DFT results

Formula & Symmetry & Case & Method & Remark & Result & expt. \\
\hline
RbCdLaF6 & P312 & - & SevenNet-0 (machine-learned potential) & - & softest optical mode frequency at q = 0 (negative if unstable) 53.47 cm^-1 & - \\
Ta$_4$Pt$_3$ & P6/mmm & - & PET-OMat-S (machine-learned potential) & - & Voigt–Reuss–Hill shear modulus 122.3 GPa; E$_{Hill}$ 312.2 GPa; single-crystal elastic constant C11 451.5 GPa; single-crystal elastic constant C12 159.4 GPa; single-crystal elastic constant C13 90.43 GPa; single-crystal elastic constant C33 513.1 GPa & - \\
ZrZnAg & P4/nmm & - & DFT (LDA) & - & formation energy from the elements -0.1 eV atom⁻¹ & - \\
K$_2$CdTe$_2$ & Ibam & - & DFT-r2SCAN & - & density ρ 3.841 g/cm³; mean nearest-neighbour distance 3.136 angstrom; unit-cell parameter a 7.493 angstrom; length of lattice vector b 14.29 angstrom; lattice parameter c 7.202 angstrom; mean bond length between the K site and its 8 nearest neighbours 3.677 angstrom & - \\
BaCaZn$_2$Ge$_2$ & P$\bar{3}$m1 & - & PET-OMAD-S (machine-learned potential) & - & formation energy from the elements -0.5 eV atom⁻¹ & - \\
LaCuO$_2$ & P6$_3$/mmc & - & SevenNet-0 (machine-learned potential) & without LO-TO splitting & highest optical phonon frequency at Γ 737 cm^-1 & LaCuO2 (3-layer polytype, R-3m): highest zone-centre phonon 652 cm⁻¹ (powder, Raman) \\
Mg3HgTe4 & P-43m & at 6 GPa & PBEsol+D3 & without LO-TO splitting & highest optical phonon frequency at Γ 329 cm^-1 & - \\
Li$_2$MgZnH$_6$ & R3 & pressure: 3 GPa & DFT-PBEsol & - & static k value 13 & - \\
VWS₃Se & P3m1, trigonal & (0001) plane strained biaxially by +1% & DFT-PBEsol & - & magnetic moment 0.1 μB per atom & - \\
Y3PtZn2 & P-3m1 & - & DFT-r2SCAN & - & electronic density of states near the Fermi level (within about 0.2 eV) 0.549 states/eV per atom; direction-averaged Drude plasma frequency 3.937 eV; ω$_p$ (basal plane) 4.085 eV; ħω_p,c 3.622 eV; direction-averaged ρλ 16.81 10⁻¹⁶ Ω m²; bulk resistivity × MFP, basal plane 15.87 10⁻¹⁶ Ω m² & - \\
Pb$_3$SnO$_6$ & R$\bar{3}$ & - & MACE-MPA-0+D3(BJ) (machine-learned potential) & without LO-TO splitting & highest optical phonon frequency at Γ 644 cm^-1 & - \\
Rb2CaCl2I2 & I4/mmm & +2% biaxial strain in the (001) plane, other dimensions held & DFT-r2SCAN & without LO-TO splitting & highest optical phonon frequency at Γ 239 cm^-1 & - \\
KNa$_2$CdH$_5$ & Immm & - & DFT-r2SCAN & - & density ρ 2.550 g/cm³; mean nearest-neighbour distance 2.196 angstrom; unit-cell parameter a 3.893 angstrom; length of lattice vector b 5.961 angstrom; lattice parameter c 11.37 angstrom; mean bond length between the Cd site and its 6 nearest neighbours 2.030 angstrom & - \\
Au$_2$Sb & Fm$\bar{3}$m & - & r2SCAN+D3(BJ)-ATM & - & formation energy from the elements 0.1 eV atom⁻¹ & - \\
sulfur trioxide & P2$_1$/c & [001], [010] shear strain component = +4.5% & BEEF-vdW & - & calculated VBM–CBM gap 5.1 eV & - \\
YCu$_4$Zn$_2$ & I4/mmm & +2.25% isotropic strain within the (001) plane & DFT-r2SCAN & - & unit-cell parameter a 6.536 angstrom; lattice parameter c 4.884 angstrom; density ρ 7.544 g/cm³; mean nearest-neighbour distance 2.521 angstrom; smallest first-neighbour distance of yttrium 2.873 angstrom; longest Y bond length in the first coordination shell 3.003 angstrom & - \\